formula, space group, case, method, remark, theoretical smallest direct gap [eV], lab value
CaMgZn4As4, No. 10, sheared by +1.5% between the [100] and [010] axes, PBEsol, doubtful: the gap is so narrow that the bands may be crossed or inverted, 0.159, -
Sc3Si6N11, No. 100, -, r2SCANh, -, 3.742, -
SrH4O3, Pmc21, -, HSE06@PBE, -, 6.279, -
ordered TlGaS0.25Se1.75, No. 6, "biaxial ε_∥ = +1%, (001) plane", HSE03, -, 0.209, -
ordered GeS0.25Se0.5Te0.25, No. 6, "(001) in-plane biaxial strain of +2%, no out-of-plane cell relaxation", GW (G₀W₀@PBE), -, 1.067, -
Mg3CdZn2Se6, No. 156, -, PBEsol, -, 1.217, -
ordered LiTa0.5Nb0.5O3, No. 12, -, PBE, -, 3.807, -
Ga2AlN3, No. 156, [11-20] axis strained uniaxially by -2%, HSE06@PBE, -, 3.633, "Ga2AlN3 (alloy, P63mc): band gap = 4.09 eV (film, photoluminescence peak)"